Calculated properties

crystal & space group & case & functional & remark & result & experiment \\
\hline
Fe3CoPt2 & C2/m & - & r²SCAN & - & longitudinal wave velocity of the polycrystalline aggregate 4.643 km/s; transverse elastic wave velocity in the polycrystal 2.125 km/s; Debye temperature derived from elastic moduli 301.5 K & - \\
Sc2CF2 & R-3m & - & r²SCAN+D3(BJ) & - & me* 0.68 m_0 & - \\
chalcopyrite CdGeP2 & I-42d & +2.4% isotropic strain within the (110) plane & r²SCAN & - & cell volume per atom 23.2 A^3/atom & unstrained CdGeP2 (I-42d): volume = 22.15 Å³/atom (diffraction) \\
Mg3La2O6 & R3m & - & GGA-PBEsol & - & me* 0.55 m_0 & - \\
Ba6MgAg & I4/mmm & - & HSE03 & - & min. optical phonon freq. at Γ (imag. as negative) 32.98 1/cm & - \\
Li2MnCl4 & I-42m & - & DD-r²SCANH & - & theoretical band-gap energy 7.81 eV & - \\
Sc3IrCu2Al3 & P-62m & - & r²SCAN & - & density ρ 5.800 g/cc; ⟨dNN⟩ 2.616 Å; lattice parameter along the a axis 6.584 Å; c 4.081 Å; average distance from the Ir site to its 9 nearest neighbors 2.639 Å & - \\
FeCo2PtNi4 & Pmmm & - & EAM (force field) & - & cell volume per atom 11.3 A^3/atom & - \\
Ta2Cr3 & I4/mmm & - & SevenNet-0 (machine-learned potential) & - & heat of formation -0.05 eV/atom & - \\
SrLaCuS3 & Cmcm & -0.8% uniaxial strain along [010] & optB88-vdW & - & theoretical band-gap energy 1.43 eV & unstrained SrLaCuS3 (alloy, Pnma): band gap = 1.86 eV (diffuse reflectance) \\
MnCu4S5 & I-4 & - & r²SCAN & doubtful: the smearing may have much effect on the result & magnetic moment per atom 0.11 Bohr magnetons per atom & - \\
BaAu2 & P6/mmm & - & r²SCAN & - & cell volume per atom 28.4 A^3/atom & volume = 27.44 Å³/atom (diffraction) \\
CdAl2O4 & P-42m & - & r²SCAN & - & C33 183.3 GPa; C44 31.76 GPa; Poisson's ratio (Voigt–Reuss–Hill average) 0.345 & - \\
CdAl4SbAs3Se & Pm & +1.5% isotropic strain within the (100) plane & r²SCAN & - & cell volume per atom 25.7 A^3/atom & - \\
ScSi2 & Cmcm & - & GGA-PBEsol & - & Debye temperature derived from elastic moduli 631.0 K & - \\
Heusler TiRu2Ga & Fm-3m & - & LDA & - & cell volume per atom 13.5 A^3/atom & - \\
TaV2Ni6Cd3 & Cmmm & - & PET-OMat-S (machine-learned potential) & - & VRH shear modulus G 43.33 GPa; modulus of elasticity (Hill average) 117.5 GPa; Poisson's ratio (Voigt–Reuss–Hill average) 0.356; longitudinal wave velocity of the polycrystalline aggregate 4.500 km/s; transverse elastic wave velocity in the polycrystal 2.126 km/s; Debye temperature derived from elastic moduli 295.3 K & - \\
CuLuTe2 & R-3m & - & r²SCAN & - & heat of formation -0.80 eV/atom & - \\
MoRh4Cu & I422 & - & PET-OMat-S (machine-learned potential) & - & cell volume per atom 14.6 A^3/atom & - \\
ordered Ca0.5Sr0.5S0.5Te0.5 & R3m & - & PET-MAD-S 1.6+D3(BJ) (machine-learned potential) & - & C44 39.04 GPa; Poisson's ratio (Voigt–Reuss–Hill average) 0.240; longitudinal wave velocity of the polycrystalline aggregate 4.609 km/s; transverse elastic wave velocity in the polycrystal 2.696 km/s; Debye temperature derived from elastic moduli 288.9 K & - \\
Cu3Au-type PtCu3 & - & uniaxial strain ∥ [110]: +3% & rVV10 & - & cell volume per atom 13.3 A^3/atom & - \\
MgCo2 & Fd-3m & spin arrangement: tetrahedral & GGA-PBEsol & - & theoretical band-gap energy 0.00 eV & - \\
MnZn12 & Im-3 & keeping the MnAl12 lattice & PBEsol+DMFT & - & theoretical band-gap energy 0.00 eV & - \\
KHgNO3Cl2 & P63/mmc & - & LAK & - & theoretical band-gap energy 3.87 eV & - \\